First-principles data

r2SCAN+D4 gives hexagonal GaCa₃AsO₃ in #194 (remark: without LO-TO splitting) a highest-frequency Γ mode without LO–TO splitting of 862 cm^-1.
SevenNet-l3i5 (machine-learned potential) predicts that hexagonal Al₃Ni₂Sr in #191 has a Hill shear modulus of 33.54 GPa, a VRH-averaged elastic modulus E of 88.76 GPa, an elastic tensor component C11 of 113.3 GPa, an elastic tensor component C12 of 51.92 GPa, an elastic tensor component C13 of 78.31 GPa and an elastic tensor component C33 of 123.2 GPa.
LDA gives trigonal Sc₂CH₂ in #164 an elastic tensor component C33 of 241.2 GPa, an elastic tensor component C44 of 87.22 GPa, a VRH Poisson's ratio of 0.223, a speed of sound (longitudinal, polycrystalline) of 8.841 km s⁻¹, a S-wave velocity of the polycrystalline material of 5.278 km s⁻¹ and a ΘD (elastic) of 802.7 K.
HSE06 gives rhombohedral CuNi₃ in #166 a calculated bandgap energy of 0.00 eV.
SevenNet-l3i5 (machine-learned potential) predicts that orthorhombic Ni₃PdCr₂P₃ in #38 has a S-wave velocity of the polycrystalline material of 2.611 km s⁻¹ and a ΘD (elastic) of 386.2 K.
PBEsol predicts that rhombohedral AgAuPdLa in #160 has a bulk modulus B0 of 87 GPa.
PET-OMAD-S (machine-learned potential) gives cotunnite-type PbBr₂ in #62 (under 2 GPa pressure) a V/N of 27.8 A^3/atom. As measured, PbBr2 (Pnma) at ambient pressure has a volume of 30.34 Å³/atom (diffraction).
PBEsol+DMFT predicts that orthorhombic Pt₂IrCr₃Zr₆ in #65 has a largest lasting magnetic moment of any d shell in the paramagnetic regime of 0.926 μB, an instantaneous d-shell moment (maximum over sites) of 2.185 μB and a quasi-particle mass in units of the bare band mass of 1.578.
rVV10 gives trigonal MnCd₂I₆ in #162 (remark: doubtful) a conduction-band effective mass of 0.33 m0.
PET-MAD-S 1.6 (machine-learned potential) gives trigonal NaRbTeBr₆ in #149 a bulk modulus B0 of 9 GPa.
PBEsol gives monoclinic Si₂SeS₂ in #9 a mh* (harmonic average over directions) of 1.041 m0.
ωB97X gives rhombohedral MgCaSe₂ in #166 a calculated min. direct gap of 8.120 eV.
PBEsol predicts that monoclinic TlNaSe₂S in #8 has a lowest optical phonon frequency at Γ (imaginary shown as negative) of 46.80 cm^-1.
HSE06 predicts that orthorhombic SnCdAg₂S₂Se₂ in #42 has an enthalpy of formation of -0.44 eV/atom.
rMGGAC predicts that orthorhombic Ni₂Nb in #63 ((001) plane strained biaxially by +1.6%, remaining dimensions unchanged) (remark: doubtful: the run may have ended in a false, metastable or unconverged electronic or spin state) has a DOS within ~0.2 eV of EF of 0.665 states/eV per atom.
HSE06 gives rhombohedral ordered In₀.₆Al₀.₄Sb₀.₄As₀.₆ in #160 (uniaxial strain ε = +1% along [1-100]) a calculated bandgap energy of 0.18 eV.
HSE06 gives orthorhombic ordered Ta₀.₅Nb₀.₅N in #26 a DOS within ~0.2 eV of EF of 0.191 states/eV per atom.
HSE06 gives rhombohedral ordered Ga₀.₅Al₀.₅Sb in #160 a calculated bandgap energy of 0.96 eV.
r2SCAN+rVV10 gives monoclinic ordered MoS₁.₅Se₀.₅ in #6 a ρ of 5.316 g/cm^3, a mean nearest-neighbour (NN) spacing of 2.426 Å, a lattice constant a of 5.807 Å, a lattice constant b of 3.210 Å, a unit-cell parameter c of 6.151 Å and a lattice angle β of the conventional cell of 90.55 °.
SevenNet-0 (machine-learned potential) gives MgTiPt6 in P4/mmm a bulk modulus B0 of 185 GPa.
LDA+U gives monoclinic TiSnO₃ in #11 a calculated min. direct gap of 2.300 eV.
vdW-DF-cx predicts that Zr2VC2N in P-3m1 (remark: doubtful: it includes the strain energy of another functional's geometry) has an enthalpy of formation of -1.26 eV/atom.
PET-OMat-S (machine-learned potential) predicts that cubic SnRh₂Li in #225 has a lowest optical phonon frequency at Γ (imaginary shown as negative) of 171.7 cm^-1.
r2SCAN predicts that cubic Rb₂SiCl₆ in #225 has a V/N of 26.7 A^3/atom.